DFT results

Q: What does r2SCANh give for sulvanite (VCu₃S₄)?
A: The formation energy is -0.75 eV per atom.

Q: What does r2SCAN give for Al₄Pt₃Si₄ (Ibam)?
A: The formation energy is -0.42 eV per atom.

Task: estimate the r2SCAN+U result for Rh₃Fe₂LiO₈ (P4₃32).
Answer: formation energy -1.38 eV per atom

Task: estimate the r2SCAN result for CrBe₂Te₃ (P2/m).
Answer: formation energy -0.37 eV per atom

Q: What does r2SCAN give for GaZn₂CuSe₄ (P4̄2m)?
A: The formation energy is -0.70 eV per atom.

Task: estimate the r2SCAN+rVV10 result for Ag3CdIn4 (Amm2).
Answer: formation energy 0.03 eV per atom

Q: What does r2SCAN give for Sr2Rh (I4/m)?
A: The formation energy is -0.15 eV per atom.

Task: estimate the r2SCAN result for AlVFe₂ (F4̄3m).
Answer: formation energy -0.13 eV per atom

Task: estimate the r2SCAN+rVV10 result for PtPbSe₃ (Pnma).
Answer: formation energy -0.48 eV per atom

Q: What does r2SCAN give for PtPdK₂Cs₂C₄ (P4₁2₁2)?
A: The formation energy is -0.09 eV per atom.

Task: estimate the vdW-DF3-opt2 result for Bi₃Se₄ (R3̄m).
Answer: formation energy -0.31 eV per atom
As measured, it has a formation enthalpy of -204.5 kJ/mol (powder, 298 K, EMF of concentration cells).

Task: estimate the r2SCAN result for MgCdZn2As4 (P21).
Answer: formation energy -0.26 eV per atom

Q: What does HSE06 give for Nb₂Ti₂Zn₂MgO₁₂ (R3̄)?
A: The formation energy is -2.63 eV per atom.

Q: What does r2SCAN give for GaFeN₂ (Pna2₁)?
A: The formation energy is -0.34 eV per atom.

Q: What does r2SCAN+rVV10 give for Bi₂Cu₃La₃Sb₂ (I2₁3)?
A: The formation energy is -0.87 eV per atom.

Q: What does r2SCAN+rVV10 give for BPH₆ (R3)?
A: The formation energy is -0.09 eV per atom.

Task: estimate the HSE06 result for Tl₂In₂P₂O₁₂S (P2₁2₁2₁).
Answer: formation energy -1.82 eV per atom

Q: What does r2SCAN+rVV10 give for In₂Zr (I4₁/amd)?
A: The formation energy is -0.42 eV per atom.
In experiments on In2Zr (I41/amd), the formation enthalpy is -114.6 kJ/mol (298 K, drop solution calorimetry in liquid aluminium).

Task: estimate the HSE06+D3 result for AuZnCuGeTe₄ (I4̄).
Answer: formation energy -0.17 eV per atom

Task: estimate the revTPSS result for CdMg (Pmma).
Answer: formation energy -0.10 eV per atom
Experiment gives it a formation enthalpy of -16.7 kJ/mol for CdMg (298 K).

Q: What does r2SCAN give for FeV₆Si (Pm3̄)?
A: The formation energy is -0.28 eV per atom.

Task: estimate the r2SCAN result for PdPo₇O₁₆ (P1̄).
Answer: formation energy -0.97 eV per atom

Q: What does HSE06+D3 give for ZrBr₂ (P6₃/mmc)?
A: The formation energy is -1.49 eV per atom.
When ZrBr2 (phase not stated) is measured, the formation enthalpy is -96.7 kcal/mol (298 K).

Q: What does r2SCAN+rVV10 give for BaCdSbF (P4/nmm)?
A: The formation energy is -2.05 eV per atom.

Q: What does r2SCAN+rVV10 give for Bi₃Pb₅ (Cmmm)?
A: The formation energy is 0.05 eV per atom.

Q: What does r2SCAN give for InNb₄Ti₂Zr (P4/mmm)?
A: The formation energy is -0.09 eV per atom.

Task: estimate the r2SCAN result for BiAuKBr (P3̄m1).
Answer: formation energy -0.69 eV per atom

Q: What does r2SCAN give for WTl₆O₁₂ (R3̄)?
A: The formation energy is -1.11 eV per atom.

Q: What does r2SCAN give for GaIn₇Se₈ (R3m)?
A: The formation energy is -0.68 eV per atom.

Q: What does r2SCAN+rVV10 give for BiSb (Fm3̄m)?
A: The formation energy is 0.04 eV per atom.

Q: What does r2SCAN give for CeTiN2 (R-3m)?
A: The formation energy is -1.72 eV per atom.

Q: What does r2SCAN+rVV10 give for SnSr₂BaS₄ (Cm)?
A: The formation energy is -1.97 eV per atom.